At the r2SCAN+rVV10 level, GeTe (germanium monotelluride) (P63/mmc, No. 194) shows a total DOS at the Fermi energy of 0.136 states/eV per atom.
According to PBE, hexagonal yttrium(III) oxide (P-3m1, No. 164) has a K_0 of 140 GPa. In the lab, Y2O3 (Ia-3) shows a bulk modulus of 146 GPa (powder, equation of state).
According to AM05, FeCoPd2 (I-4m2) has a density of states within about 0.2 eV of the Fermi energy of 1.115 states/eV per atom, an avg. Fermi velocity v_F of 2.543 10⁵ m/s, a spin polarization around the Fermi energy of -73.59 % and a maximum spin magnetic moment on a single atom of 2.970 μB.
At the PBEsol level, Ge3SiO8 (R-3, No. 148) (+2.4% biaxial strain in the (0001) plane) shows a cell length a of 6.680 Å, a c-axis lattice parameter of 8.058 Å, a mass density of 5.983 g/cm^3, an average nearest-neighbor distance of 1.879 Å, a shortest Ge–X distance (X in the first shell) of 1.920 Å and a maximum first-shell Ge–neighbour separation r_max of 1.985 Å.
At the PBE+D3 level, PbCdO2 (Pmma) (remark: doubtful) shows a density of states within about 0.2 eV of the Fermi energy of 0.060 states/eV per atom.
According to PBE, VRu5Co4 (P4/mmm) has a density of states within about 0.2 eV of the Fermi energy of 1.345 states/eV per atom, a spin polarization around the Fermi energy of -32.68 % and a maximum spin magnetic moment on a single atom of 1.516 μB.
According to r2SCAN+D3(BJ), H2O (C2221) has a mass density of 1.195 g/cm^3, an average nearest-neighbor distance of 1.065 Å, a cell length a of 4.329 Å, a lattice constant b of 7.083 Å, a c-axis lattice parameter of 6.531 Å and a shortest H nearest-neighbor distance of 0.995 Å. Measurements on H2O (C2221) find a = 4.5, b = 7.8, c = 5.56 Å (diffraction, on the paper's own axes). Measurements on H2O (hexagonal ice, P63/mmc) find a density of 0.9167 g/cm³.
At the PBE+D3(BJ) level, LiInSe2 (LISe) (P3m1, No. 156) shows a ΔE_f of -0.79 eV atom⁻¹.
According to PBEsol, Cr3Si-type triniobium aluminide has a cell length a of 5.140 Å, a mass density of 7.478 g/cm^3 and an average nearest-neighbor distance of 2.646 Å. Experiment gives it a = 5.187 Å (A15, pressed powder fired in helium) and a density of 7.272 g/cm³ (X-ray).
At the PBE level, CsCl-type rubidium iodide (+1% biaxial strain in the (001) plane) shows an atomic volume of 46.1 A^3/atom. Experiment gives unstrained RbI (Fm-3m) a volume of 49.47 Å³/atom (diffraction).
According to MACE-MPA-0+D3(BJ) (machine-learned potential), wurtzite magnesium telluride (+1.5% biaxial strain in the (0001) plane, other dimensions held) has an E(ε) − E(0) of 4.132 meV atom⁻¹ and an average in-plane normal stress (+ tensile, − compressive) of 1.271 GPa.
According to PET-OMAD-S (machine-learned potential), Ta2Mo (P-3m1, No. 164) has an elastic stiffness c44 of 75.81 GPa, a ν_H of 0.363, a speed of sound (longitudinal, polycrystalline) of 4.328 km/s, a transverse acoustic velocity v_T in polycrystalline form of 2.006 km/s and a Debye temperature from elastic constants of 262.5 K.